RPBE against the same mixture relaxed again run on cubic CoScTe in F-43m, cubic, compare: mixture finished: energy above the competing-phase mixture (RPBE) = 81 meV atom⁻¹
Boltzmann equation in r²SCAN+U run on rhombohedral NiMo(BO3)2 in R-3, rhombohedral, temperature: 300 finished: average phonon linewidth-to-frequency ratio at room temperature from the Boltzmann transport equation with r2SCAN+U = 0.91 %, κ_C/(κ_P + κ_C) at room temperature (r2SCAN+U phonon BTE) = 1.37 %
r²SCAN+rVV10 run on monoclinic BiSbSe4 in Cm, monoclinic finished: shear modulus = 14 GPa, elastic modulus = 37 GPa
r2SCAN run on tetragonal RhGa5 in I4/mcm, tetragonal finished: compression modulus = 96 GPa
r²SCAN+rVV10 run on tetragonal Be2SiC2 in P-4m2, tetragonal finished: calculated direct band gap = 1.25 eV
r²SCAN+rVV10 run on tetragonal Bi4TaO4(AsO4)3 in P-4, tetragonal finished: pressure coefficient of the mean refractive index = -0.56 10⁻³ per GPa, maximum acousto-optic figure of merit M_2 for longitudinal waves = 1.21 10⁻¹⁵ s³/kg, Brillouin figure (n⁷p²/ρv)_max = 18.6 10⁻⁹ m² s/kg
r2SCAN run on orthorhombic ZnIn(AsO4)F2 in Pna2_1, orthorhombic finished: shear modulus = 44 GPa, elastic modulus = 112 GPa
G₀W₀@r²SCAN (with r²SCAN's spin-orbit coupling added) run on La3CI6 in P-1 finished: calculated lowest direct energy gap at the G0W0 level including spin–orbit interaction = 1.42 eV, calculated ΔE_g (direct minus fundamental, SOC-corrected G0W0) = 0.00 eV
r2SCAN run on monoclinic CdMn5Al4As4Se6 in Pm, monoclinic finished: formation enthalpy = -0.79 eV/atom
r2SCAN run on orthorhombic Co3B (tricobalt boride) in Pnma, orthorhombic finished: volumetric mass density = 8.43 g/cm3, decomposition energy (negative if stable) = 39 meV atom⁻¹, cohesive energy per atom = 5.20 eV/atom, density of states at the Fermi energy = 0.78 per eV per atom [expt.: density 8.13 g/cm³ (orthorhombic)]
r²SCAN+rVV10 run on cubic Cs3NaAg2Si3Te9 in P2_13, cubic finished: net magnetic moment μ = 0.00 Bohr magnetons per atom
r2SCAN run on cubic MgHg in Pm-3m, cubic finished: formation enthalpy = -0.23 eV/atom [expt.: formation enthalpy -56.3 kJ/mol for MgHg (298 K, Knudsen effusion mass spectrometry)]
r²SCAN's bands fitted to HSE06's (with spin-orbit coupling) run on tetragonal Ca4SbBr5 in I4_1/amd, tetragonal, temperature: 300, bands: hse06, carriers: holes, doping: 19 finished: HSE06+SOC band gap of the bands used = 2.58 eV
phonons alone in r²SCAN, at 300 K run on trigonal Sc8MoB12O3 in P-3m1, trigonal, spin-orbit: if heavy finished: resistivity due to electron-phonon scattering at room temperature = 53.39 μΩ-cm, electronic mean free path ℓ at room temperature from r²SCAN, with any spin–orbit coupling correction included = 4.8 nm
r²SCAN+rVV10 run on tetragonal KBa3Hf2Nb2O12 in P4/mmm, tetragonal finished: signed spin polarisation of the current (majority +, minority −) = 50 %, RMS Fermi velocity v_F,rms = 4.81 10⁵ m/s, minimum plasma energy ħω_p over all directions = 0.23 eV, resistivity × mean free path (ρλ) = 59.0 10⁻¹⁶ Ω m², ρ × λ (best axis) = 39.9 10⁻¹⁶ Ω m², plasma energy along the a direction = 2.53 eV
strained cells' levels (r²SCAN, without spin-orbit coupling) run on monoclinic K2Na2InAl3Bi4Sb12 in Pm, monoclinic, temperature: 600, bands: hse06, carriers: electrons, doping: 19 finished: electron deformation potential = 2.9 eV
a photodiode's simulation (drift-diffusion, with HSE06's gap and AMSET on r²SCAN's bands) run on monoclinic Hg13Cd2As8Cl12 in P2_1/c, monoclinic finished: photodetector bandwidth = 0.61 GHz, bandwidth-efficiency product = 0.61 GHz, J_sat = 61.8 A/cm², quantum efficiency under 355 nm illumination = 100 %
r2SCAN run on geikielite (magnesium titanium trioxide) finished: shear modulus = 95 GPa, elastic modulus = 242 GPa
r²SCAN+rVV10 run on cubic LiZr4Rh4Cu3Sn4 in P-43m, cubic finished: formation enthalpy = -0.65 eV/atom
r2SCAN run on orthorhombic Y2SiO5 (yttrium oxyorthosilicate) in Pnma, orthorhombic finished: mean atomic volume = 12.4 A^3/atom [expt.: Y2SiO5 (C2/c): volume 13.32 Å³/atom (diffraction)]
r2SCAN run on NbW2 in I4/mmm finished: net magnetic moment μ = 0.00 Bohr magnetons per atom
r²SCAN+rVV10 run on cubic (SF3)(BF4) (trifluorosulfonium tetrafluoroborate) in P2_13, cubic, (210) surface finished: surface energy = 0.15 J m-2
Boltzmann equation in PET-MAD, on a structure that the potential relaxed and DFT didn't run on orthorhombic CuAuWTe4 in I222, orthorhombic, temperature: 300 finished: wave-like tunneling fraction of κ_L at room temperature from the Boltzmann transport equation with a machine learning potential = 3.09 %, MLIP-BTE ratio of four-phonon to total scattering for heat-conducting modes at room temperature = 11.8 %, Λ_50 at room temperature (phonon BTE, MLIP) = 37.9 nm, lattice contribution to the a-axis thermal conductivity at room temperature (MLFF + BTE) = 2.02 W/mK, bb component of the lattice thermal conductivity tensor at room temperature (BTE with MLIP force constants) = 2.42 W/mK, κ_L,c(300 K) from MLIP + phonon BTE = 0.49 W/mK
r2SCAN run on cubic NiCuAl2 in Fm-3m, cubic finished: r2SCAN square-wire resistivity ρ (w = 8 nm, T = 300 K) = 15.7 μΩ-cm